First-principles data

formula & symmetry & case & lab value & method & result \\
\hline
Sr14(O2)15 & P-1 & - & - & DFT (r2SCAN) & E$_{form}$ -1.98 eV per atom \\
GdRh5Tl4 & P4/m & - & - & DFT (r2SCAN) & cell volume per atom 18.0 A^3/atom \\
GeF$_{2}$ (germanium difluoride) & No. 19 & compare: mixture & volume 16.73 Å³/atom (diffraction), formation enthalpy -157.35 kcal/mol (298 K) & DFT (PBE) & DFT-PBE atomic volume 18.88 A^3/atom; PBE formation energy -2.092 eV per atom \\
H6 Ti2 V1 & No. 139 & - & - & DFT (PBE) & bulk modulus 152 GPa \\
Mn3 O10 S2 & No. 2 & - & - & DFT (r2SCAN) & computed bandgap energy 0.27 eV \\
Al1 Cu2 Li1 P2 & No. 72 & - & - & vdW-DF3-opt2 & E$_{form}$ -0.30 eV per atom \\
W$_{2}$B (ditungsten boride) & No. 140 & - & - & DFT (PBE) & bulk modulus 330 GPa \\
F8 Ge1 Pb1 & No. 141 & - & - & DFT (r2SCAN) & energy cost of F$_{2}$ loss 1.46 eV per molecule; mass of F$_{2}$ liberated in step 1 per unit mass of starting material 8.8 % \\
NaLiMn2Cl6 & P21212 & - & - & DFT (r2SCAN) & E$_{form}$ -1.75 eV per atom \\
Al2GeAs2Te & R3m & - & - & hybrid DFT (HSE06) & computed bandgap energy 0.85 eV \\
Be2 Pd1 & No. 62 & - & - & DFT (r2SCAN) & magnetization M 0.00 μB/atom \\
Sr2AlOsO6 & Fm-3m & - & - & DFT (r2SCAN) & cell volume per atom 11.5 A^3/atom \\